First-principles data

Compound, Space group, System, measured, Method, Calculated band gap [eV]
Zr4SiN3, "P2/m, monoclinic", -, -, PBEsol, 0.00
Cd2ZnS3, "C2, monoclinic", -, -, LDA, 1.43
wurtzite zinc telluride(10-10) surface, "P6_3mc, hexagonal", 3.8 Å slab, "ZnTe (P63mc): band gap = 2.3 eV (nanostructure, micro-photoluminescence of single nanowires at room temperature)", PBE, 2.09
MoSTe, -, isolated sheet, -, HSE06, 1.69
BiSb3TeSe5, -, isolated sheet, -, HSE06, 1.00
MnP-type platinum monogermanide(001) surface, -, 12.1 Å slab, "bulk PtGe (B31, Pnma): band gap = 0 eV (a metal, no gap)", PBEsol, 0.00
HfTiO4 (hafnium titanate), "P2_1/m, monoclinic", "(010) surface plane, 3.8 Å slab", "HfTiO4 (orthorhombic, Pbcn): optical gap = 3.42 eV (film, annealed, indirect allowed transition, XPS Hf:Ti 0.38:0.62, optical absorption)", PBEsol, 4.12
Pd5PtGe3(010) surface, "Amm2, orthorhombic", 5.8 Å slab, -, PBEsol, 0.00